DFT results

orthorhombic Ca2BiO2(AsO4) (Cmc2_1, orthorhombic)
functional: r²SCAN
volume per atom: 14.7 Å^3/atom
experiment: volume 14.75 Å³/atom (diffraction)

Ba2CaC6O6N6 (R-3), La on Ba's site, in equilibrium with the phases into which the crystal would decompose
functional: r²SCAN with HSE06 band edges
remark: further charges may be stable
formation energy with the Fermi level at midgap: 0.52 eV

hexagonal Ca2LaCu6 intermetallic (P6/mmm, hexagonal), (0001) facet, terminated by half a layer of Ca2La, with 6 Cu beneath
functional: r²SCAN
work function: 2.62 eV

L12 Pt3Zn, Pt–Zn exchange defect, charge: 0
functional: r²SCAN
close anti-site pair energy: 0.56 eV

CuAl0.75Ga0.25Te2 (I-42d), random alloy
functional: r²SCAN+rVV10
E_form: -0.38 eV/atom

Co2Si (Pnma), (013) surface, ending in Co2Si over Co2Si
functional: r²SCAN
outward shift δz of outer Si atoms with respect to mid-slab: 0.02 Å

Pb0.933Zn0.067Te (Fm-3m, cubic), random mixed crystal
functional: HSE06
remark: The cell didn't keep the structure that is given, since its atoms moved up to 1.3 Å from their sites, so its values are those of a distorted form
computed energy gap: 1.26 eV

triclinic copper(II) arsenate (Cu3(AsO4)2) (P-1, triclinic), (0 1 1) facet, Cu-terminated, with O beneath
functional: r²SCAN
lowest empty surface level below the bottom of the conduction band: 0.62 eV
isotropic surface stress f (tensile positive): -0.7 N/m

2H-molybdenum disulfide, Ta dopant on a Mo site paired with the S vacancy
functional: HSE06
total magnetisation (charge state -1): 0 μB
total magnetisation (charge state -2): 1 μB

orthorhombic Cu2GeTeS2(1 1 0) slab (Imm2, orthorhombic), terminated by half a layer of Te, with Cu beneath, from the bulk band edges
functional: HSE06
electron affinity χ: 4.68 eV

rhombohedral BiSc(BO3)2 (R-3, rhombohedral), H interstitial, in the growth that favours it most
functional: r²SCAN with HSE06 band edges
E_form at the VBM (q = +1): -1.30 eV
E_form at the VBM (q = -1): 5.03 eV

hexagonal Hf3Nb2Ga3 intermetallic (P6_3/mcm, hexagonal), (10-10) facet, Ga-terminated, with Nb beneath
functional: r²SCAN
work function: 4.80 eV